Calculated properties

1. TiMoNH (R3m): PET-OMat-S (machine-learned potential) mean atomic volume 9 Å³ per atom
2. Mg4SiGe (P4/mmm), Cu substituting for Mg, 1 in 16: DFT-PBE lattice parameter a 4.483 Å, c lattice constant 6.357 Å, average nearest-neighbor distance at the 4-coordinate dopant site 2.702 Å, lattice volume change on a per-atom basis -1.827 %
3. cubic Zr (Fm-3m, No. 225), neutral zirconium self-interstitial (Zr_i), 27-atom cell: DFT-PBEsol mean density of states in a window of roughly ±0.4 eV centred on EF 1.293 states/eV per atom
4. trigonal Ga3InTe2Se2 (P3m1, No. 156), mercury substituting for gallium (Hg_Ga) (next to 1 Ga and 3 Se), 1 in 12: PBE+D3 (remark: doubtful: it includes the strain energy of another functional's geometry) substitution energy E_sub 0.4 eV
5. TaSSe (P63mc), neutral Ta vacancy, 24-atom cell, from the pure elements: SevenNet-0 (machine-learned potential) (remark: doubtful: it includes the strain energy of another functional's geometry) formation enthalpy 3.6 eV
6. tetragonal Ir2LaAs2(110) (P4/nmm, No. 129), 8.7 Å film: DFT-PBE mean density of states in a window of roughly ±0.2 eV centred on EF 0.528 states/eV per atom
7. trigonal Sn2S3Te (P3m1, No. 156), neutral tellurium-on-tin antisite defect (Te_Sn) (next to 3 S and 3 Te), 24-atom cell, from the pure elements: DFT (LDA) formation enthalpy 1.0 eV
8. hexagonal Ga2TeSe (P63mc, No. 186), nanosheet, 3 layers: r2SCAN+D3(BJ) (remark: doubtful) VBM depth below vacuum 4.7 eV
9. rhombohedral VCl3 (R-3, No. 148), nanosheet, 2 layers: PBE+D3(BJ) mean density of states in a window of roughly ±0.2 eV centred on EF 0.964 states/eV per atom, spin polarization near the Fermi level 100 %, highest spin magnetic moment among all atomic sites 1.851 μ_B
10. monoclinic GaAl3O6 (Cm, No. 8): MACE-MPA-0 (machine-learned potential) mean atomic volume 10 Å³ per atom
11. rhombohedral GeSe(11-20), 15.7 Å film: DFT-PBEsol specific surface energy 0.4 J/m²
12. orthorhombic Pd2SiGe (Pmc21, No. 26): DFT-PBEsol lattice parameter a 3.476 Å, lattice constant b 6.174 Å, c lattice constant 5.660 Å
13. Ag2CuSn (Pmn21), (100) surface, 4.6 Å film: vdW-DF electron work function 4.3 eV
14. orthorhombic FeNa2O4 (Cmcm, No. 63), neutral missing oxygen atom (V_O) (4-fold site), 28-atom cell: DFT-PBE mean radial displacement of the defect's first coordination shell (positive outward) 0.352 Å, maximum host-atom displacement 0.465 Å
15. rhombohedral Mo2Ti2C3 (R3m, No. 160), neutral molybdenum-on-titanium antisite defect (Mo_Ti) (site 2 of 2), 28-atom cell: LAK mean density of states in a window of roughly ±0.4 eV centred on EF 0.417 states/eV per atom
16. PtPdSi2 (Pmn21): PET-OMat-S (machine-learned potential) E_form -0.6 eV per atom
17. wurtzite InP (P63mc), (10-10) surface, 7.1 Å film: DFT-r2SCAN specific surface energy 0.6 J/m²; vs measured: InP (F-43m): surface energy = 0.86 J/m² ((110) face, fracture surface energy)
18. tetragonal In5P4As(100) (I-4m2, No. 119), 4.2 Å film: DFT (LDA) (remark: doubtful: it includes the strain energy of another functional's geometry) specific surface energy 0.6 J/m²
19. monoclinic NbTa3N4O4 (Cm, No. 8), carbon substituting for nitrogen (C_N) (next to 1 Nb and 1 Ta), 25% C: DFT (LDA) total magnetic moment per cell 0.913 μ_B, highest spin magnetic moment among all atomic sites 0.235 μ_B
20. tetragonal BiPtHf (I4mm, No. 107), neutral platinum-on-bismuth antisite defect (Pt_Bi), 27-atom cell, from the pure elements: DFT-PBE formation enthalpy -0.9 eV
21. orthorhombic NiSi(110) (Pmmn, No. 59), 6.6 Å film: DFT (LDA) mean density of states in a window of roughly ±0.2 eV centred on EF 0.301 states/eV per atom
22. Si2N2O, (110) thin film, about 9 Å thick, with P for the outermost N: DFT-PBEsol average nearest-neighbor distance 1.708 Å, out-of-plane distance between the outermost atoms 9.344 Å, separation between a replacement atom and the closest atom in the rest of the thin film 2.103 Å
23. Si2CGe (R3m): RPBE mean density of states in a window of roughly ±0.4 eV centred on EF 0.255 states/eV per atom
24. hexagonal GaInS2 (P63mc, No. 186), nanosheet, 4 layers: HSE06+D3(BJ) (remark: doubtful) conduction band minimum below the vacuum level 5.1 eV
25. Ge (P-3m1): PW91 calculated energy of the lowest unoccupied state relative to the highest occupied state 0.000 eV
26. PbO-type FeTe, nanosheet, 2 layers: PBE+D3(BJ) magnetic moment per atom 1.0 Bohr magnetons per atom
27. orthorhombic ZnMgO2 (Pmn21, No. 31): DFT (LDA) calculated lowest direct band-gap energy E_dir 1.736 eV; vs measured: ZnMgO2 (alloy, P63mc): band gap = 4.5 eV (film)
28. tetragonal GaAlN2(100) (P-4m2, No. 115), 11.0 Å film: PBE0 conduction band minimum below the vacuum level 2.7 eV
29. CdTe, (110) thin film, about 14 Å thick, with Se for the outermost Te: RPBE conduction band minimum below the vacuum level 4.1 eV
30. antifluorite K2S(111), 12.5 Å film: HSE06@PBE conduction band minimum below the vacuum level 0.9 eV
31. trigonal Zn2CdMgS4 (P3m1, No. 156), neutral missing cadmium atom (V_Cd), 32-atom cell: DFT-PBE (remark: doubtful) total magnetic moment per cell 0.404 μ_B, highest spin magnetic moment among all atomic sites 0.084 μ_B
32. SrAg2 (Imma), (110) surface, 8.2 Å film: DFT-PBE average nearest-neighbor distance 2.960 Å, geometric slab thickness excluding atomic radii 7.426 Å, minimum interatomic distance 2.790 Å